First-principles data

CuCdZr [P$\bar{6}$m2]
functional: r2SCAN
calculated band gap: 0.00 eV

Al$_{2}$GaN$_{3}$ [P3m1], biaxial ε$_{∥}$ = +1%, (0001) plane
functional: r2SCAN
energy relative to the unstrained cell: 3.115 meV/atom
mean in-plane stress, positive in tension: 4.858 GPa

TaWInC [P-6m2]
functional: PET-MAD-S 1.6 (machine-learned potential)
remark: without LO-TO splitting
top optical phonon: 641 cm⁻¹

TiMnF$_{6}$ [P$\bar{1}$]
functional: PBEsol
largest spin moment on one atom: 4.285 μB

IrB [P$\bar{6}$m2]
functional: WC
density of states within about 0.2 eV of the Fermi level: 0.402 states/eV per atom
mean Fermi velocity: 4.444 10⁵ m/s

PtAu3 [C2/m], +1.2% biaxial strain in the (001) plane
functional: PBEsol
lowest optical phonon at the zone centre (negative if imaginary): 57.26 cm⁻¹

AuRu$_{2}$Hf$_{3}$ [P4/mmm]
functional: PBEsol
density of states within about 0.2 eV of the Fermi level: 0.521 states/eV per atom
shear modulus (Hill average): 70.69 GPa
Young's modulus (Hill average): 188.6 GPa
elastic constant C11: 313.9 GPa
elastic constant C12: 110.1 GPa
elastic constant C13: 150.8 GPa

ZnPd$_{3}$Ag$_{2}$ [P4/mmm]
functional: MS-B86bl
density of states within about 0.2 eV of the Fermi level: 0.337 states/eV per atom

Ba2HfPtO6 [Fm-3m]
functional: PBEsol
Poisson's ratio (Hill average): 0.268
longitudinal speed of sound in a polycrystal: 5.849 km/s
transverse speed of sound in a polycrystal: 3.292 km/s
elastic Debye temperature: 458.8 K

GaCdLiTe$_{3}$ [Cm]
functional: PBEsol
remark: doubtful
mean electron mass: 0.13 electron masses

HgTl$_{2}$SiSe$_{4}$ [I$\bar{4}$2m]
functional: HSE06
calculated smallest direct gap: 0.799 eV

CdHgZn2Se4 [P3m1], +4.5% shear strain between [11-20] and [1-100]
functional: HSE06
calculated band gap: 0.97 eV

NbS [P$\bar{6}$m2]
functional: r2SCAN
calculated band gap: 0.00 eV

CsScHgBr6 [P312], at 1 GPa
functional: r2SCAN
lowest optical phonon at the zone centre (negative if imaginary): 14.55 cm⁻¹
mean electronic relative permittivity: 3.412
long-wavelength refractive index (mean over directions): 1.847
birefringence (extraordinary less ordinary index): -0.198

LaAgAu2 [I4/mmm], on the lattice of LaRhAu2
functional: HSE06
calculated band gap: 0.00 eV

WMo3Te8 [Imm2]
functional: GW (G0W0 from r2SCAN)
calculated band gap: 1.14 eV

AuNi [P4/nmm], P = 6 GPa
functional: PBEsol
volume: 13.3 Å³ per atom

Sc$_{2}$SbAs [R$\bar{3}$m]
functional: r2SCAN
elastic constant C13: 56.60 GPa
elastic constant C33: 130.7 GPa
elastic constant C44: 62.85 GPa
Poisson's ratio (Hill average): 0.247
longitudinal speed of sound in a polycrystal: 5.280 km/s
transverse speed of sound in a polycrystal: 3.059 km/s

AgBGeO$_{4}$ [I$\bar{4}$]
functional: MACE-MPA-0 (machine-learned potential)
elastic constant C44: 30.67 GPa
Poisson's ratio (Hill average): 0.353
longitudinal speed of sound in a polycrystal: 5.674 km/s
transverse speed of sound in a polycrystal: 2.702 km/s
elastic Debye temperature: 390.3 K

SrBaGe$_{2}$O$_{6}$ [Fm$\bar{3}$m]
functional: PBEsol+D3(BJ)
volume: 11.5 Å³ per atom

SnInAu$_{2}$ [Pm]
functional: HLE17
density of states within about 0.2 eV of the Fermi level: 0.373 states/eV per atom
mean Fermi velocity: 9.389 10⁵ m/s

AlGa$_{3}$As$_{2}$Sb$_{2}$ [P3m1], biaxial ε$_{∥}$ = -1%, (11$\bar{2}$0) plane
functional: PET-MAD-S 1.6 (machine-learned potential)
lowest optical phonon at the zone centre (negative if imaginary): 43.29 cm⁻¹

InCuZr [P6$_{3}$/mmc]
functional: PET-OMAD-S (machine-learned potential)
remark: without LO-TO splitting
top optical phonon: 211 cm⁻¹

AlMgPSe [R3m]
functional: LDA
energy of formation: -0.85 eV per atom

Bi$_{2}$O$_{2}$Se [I4/mmm]
functional: PBEsol
volume: 18.2 Å³ per atom
measured: volume = 18.49 Å³/atom (diffraction)

Ca3N2 [P-3m1], +2.4% biaxial strain in the (10-10) plane
functional: r2SCAN
lowest optical phonon at the zone centre (negative if imaginary): 110.5 cm⁻¹

In$_{3}$Pd$_{3}$Pt$_{3}$Sc$_{2}$Zr [Imm2], (100) biaxial strain, ε$_{∥}$ = +2%, ε$_{⊥}$ = 0
functional: HSE06
calculated band gap: 0.00 eV

SrLi$_{2}$SiO$_{4}$ [I$\bar{4}$2m]
functional: LDA
volume: 10.7 Å³ per atom

MgSe$_{2}$ [R$\bar{3}$m], biaxial ε$_{∥}$ = +1.2%, (0001) plane
functional: LDA
lowest optical phonon at the zone centre (negative if imaginary): 83.75 cm⁻¹

Zn$_{2}$Mg$_{2}$S$_{3}$Te [R3m], biaxial ε$_{∥}$ = -0.75%, (0001) plane
functional: SevenNet-l3i5 (machine-learned potential)
lowest optical phonon at the zone centre (negative if imaginary): 27.92 cm⁻¹

AlZnCuAg [P4mm]
functional: r2SCAN
density of states within about 0.2 eV of the Fermi level: 0.176 states/eV per atom
mean Fermi velocity: 11.75 10⁵ m/s
Drude plasma energy (mean over directions): 7.402 eV
Drude plasma energy (in the basal plane): 7.784 eV
Drude plasma energy (along c): 6.574 eV
resistivity times mean free path, ρλ (mean over directions): 11.86 10⁻¹⁶ Ω m²

ZrLi$_{2}$Ag$_{2}$O$_{4}$ [C2/m]
functional: r2SCAN+D3(BJ)-ATM
mean electron mass: 0.46 electron masses